Computed values

PtSnS2Se2 in No. 6 | LAK (remark: doubtful: it includes the strain energy of another functional's geometry) | heat of formation: -0.41 eV/atom
Cu in Fm-3m, -0.8% biaxial strain in the (001) plane | CHGNet 0.3.0 (machine-learned potential) | V/N: 11.8 Å³/atom; vs observed: unstrained Cu (Fm-3m): volume = 11.81 Å³/atom (diffraction)
InS, sheet, uniaxial ΔL/L0 = +1.5% along the in-plane direction orthogonal to a shortest lattice vector | PBE+SOC | electron affinity (EA): 4.17 eV
ZrS in No. 129, (100)-plane biaxial strain: +1% | r2SCAN | electronic DOS in a window of about ±0.2 eV centered on the Fermi energy: 0.630 states/eV per atom | average band velocity magnitude at EF: 4.948 10⁵ m/s | strain-induced change in total energy: 1.427 meV atom⁻¹ | half-trace of the in-plane stress tensor (compression negative): 1.255 GPa
cubic perovskite ZrSrO3 | SCAN | Poisson's ratio from the Hill-averaged bulk and shear moduli: 0.257 | polycrystalline P-wave velocity: 7.516 km s⁻¹ | transverse sound velocity vt of the polycrystalline aggregate: 4.301 km s⁻¹ | θD from elastic constants: 587.0 K; vs observed: ZrSrO3 (Pnma): Poisson's ratio = 0.25
Sn3Fe13 in No. 221 | PBE (remark: doubtful: it includes the strain energy of another functional's geometry) | heat of formation: 0.15 eV/atom
CoMn3 in No. 123, (001)-plane biaxial strain: +1% | PBE (remark: doubtful) | perpendicular strain ε⊥ along the (001) normal: -0.864 %
La2SSe2 in No. 187, (10-10) biaxial strain, ε∥ = -1.5%, ε⊥ = 0 | PET-OMat-S+D3(BJ) (machine-learned potential) | strain-induced change in total energy: 5.396 meV atom⁻¹ | half-trace of the in-plane stress tensor (compression negative): -1.763 GPa
ScMn3B4O12 in R32 | PBE+U | largest on-site spin moment: 4.100 μB
Sn2LaCsO6 in No. 121 | r2SCAN | theoretical min. direct gap: 1.700 eV
VTaC2 in No. 123, cell parameters taken from TaNbC2 | r2SCAN | electronic DOS in a window of about ±0.2 eV centered on the Fermi energy: 0.547 states/eV per atom | average band velocity magnitude at EF: 4.931 10⁵ m/s
wurtzite ZnO in P63mc | PW91 | theoretical Eg: 0.94 eV; vs observed: band gap = 3.2 eV (300 K)